CH3NH3C4H5O6 (P1): theory against experiment

Volume. Calculations give 8.21 Å³/atom with r²SCAN+rVV10. Measurements give 8.62 Å³/atom (120 K, diffraction).